When Co3B [P-3m1] is calculated with DFT-PBE, the V/N is 9.6 Å^3/atom. When Co3B (Pnma) is measured, the volume is 9.54 Å³/atom (diffraction).

When HfMoSi [Pnma] is calculated with DFT-PBE, the V/N is 16.6 Å^3/atom.

When trigonal GaB₂N₂As [P3m1] is calculated with DFT-PBE, the V/N is 10.6 Å^3/atom.

When orthorhombic Cr₃Fe₃Ge₂ [Amm2] is calculated with PET-OMat-S (machine-learned potential), the V/N is 12.3 Å^3/atom.

When B20 NiSi [P213] is calculated with DFT-PBE, the V/N is 11.5 Å^3/atom. Experimentally, NiSi (Pnma) has a volume of 12.15 Å³/atom (diffraction).

We ran DFT-PBEsol on tetragonal Ru₈CuAl₇ [I4/mmm] (+0.5% (001) biaxial strain) and found that its V/N is 13.2 Å^3/atom.

When monoclinic Sc₂Ti₂O₇ [C2/m] (+0.75% (010) biaxial strain) is calculated with DFT (r2SCAN), the V/N is 13.3 Å^3/atom.

When Cs4RhCuC4 [P-3m1] is calculated with vdW-DF, the V/N is 30.4 Å^3/atom.

When rhombohedral ScInO₃ [R32] is calculated with DFT-PBEsol, the V/N is 12.2 Å^3/atom.

When Ca2CdSnCl8 [P4mm] (at 3 GPa) is calculated with PBE+D3(BJ), the V/N is 24.9 Å^3/atom.

We ran PET-OMat-S (machine-learned potential) on trigonal CoPt₂Ni [P3m1] and found that its V/N is 13.6 Å^3/atom.

We ran DFT-PBE on trigonal Ta₂Nb₅VN₈ [P3m1] (at 6 GPa) and found that its V/N is 12.6 Å^3/atom.